First-principles data

| Compound | Space group | System | Theory | Remark | Highest Γ-point phonon frequency [cm⁻¹] | experimental value |
|---|---|---|---|---|---|---|
| Cu2GeO2 | C2/c, No. 15 | - | MACE-MPA-0 (machine-learned potential) | without LO-TO splitting | 528 | - |
| BaAl2ZrO6 | I-42m, No. 121 | - | SevenNet-0 (machine-learned potential) | without LO-TO splitting | 681 | - |
| MgHgS2 | R3m | - | DFT (PBE) | without LO-TO splitting | 316 | - |
| NbWMo2S8 | Pmm2, No. 25 | - | GFN1-xTB (tight binding) | without LO-TO splitting | 426 | - |
| CoSe | P63/mmc, No. 194 | at 8 gigapascals | vdW-DF-C09 | without LO-TO splitting | 254 | - |
| InTe | - | sheet | PET-OMat-S (machine-learned potential) | without LO-TO splitting | 193 | - |
| CoPtAgAl | F-43m | - | PET-OMat-S (machine-learned potential) | without LO-TO splitting | 237 | - |
| anti-CdCl2-type Cs2O | - | (0001) plane strained biaxially by +2.4%, remaining dimensions unchanged | DFT-LDA | without LO-TO splitting | 308 | - |
| CaSnPbCl6 | P312, No. 149 | - | PET-OMat-S (machine-learned potential) | without LO-TO splitting | 226 | - |
| WGe2 | I4/mmm, No. 139 | - | DFT (r2SCAN) | without LO-TO splitting | 274 | - |
| Al2NP | P-6m2, No. 187 | - | DFT-LDA | without LO-TO splitting | 759 | - |
| LaAgOS | P3m1, No. 156 | under biaxial strain of +1.6% in the (0001) plane | PET-OMat-S (machine-learned potential) | without LO-TO splitting | 245 | - |
| GeTaP2Cl | Ima2, No. 46 | - | PET-OMAD-S (machine-learned potential) | without LO-TO splitting | 481 | - |
| Ti3Co2Al2 | C2/m, No. 12 | - | MACE-MPA-0 (machine-learned potential) | without LO-TO splitting | 326 | - |
| Ga3AsSb2 | I-4m2 | on the lattice of In3AsSb2 | DFT (PBE) | without LO-TO splitting | 184 | - |
| SiC | P-6m2 | - | rev-vdW-DF2 | without LO-TO splitting | 999 | SiC (3C (zinc blende), F-43m): highest zone-centre phonon 797.5 cm⁻¹ (292 K, FTIR reflectance) |
| ordered In0.5Al0.5As0.5Sb0.5 | P3m1, No. 156 | under biaxial strain of +1.5% in the (10-10) plane | r2SCAN+D4 | without LO-TO splitting | 338 | - |
| TiGa3 | Pm-3m, No. 221 | - | DFT (PBEsol) | without LO-TO splitting | 250 | - |
| B2AsSb | P-4m2 | -2% biaxial strain in the (001) plane | WC | without LO-TO splitting | 695 | - |
| AlGa2As3 | P3m1, No. 156 | - | PET-OMAD-S (machine-learned potential) | without LO-TO splitting | 355 | - |
| Ge2Si | C2/m, No. 12 | - | Tersoff (force field) | without LO-TO splitting | 498 | - |
| ordered PbHf0.5Ti0.5O3 | P4mm, No. 99 | - | DFT (PBEsol) | without LO-TO splitting | 770 | - |
| WO3 | Cmcm | -3% uniaxial strain along [100] | MACE-MPA-0 (machine-learned potential) | without LO-TO splitting | 862 | - |
| Ge3Si | P-6m2 | - | DFT (PBE) | without LO-TO splitting | 441 | - |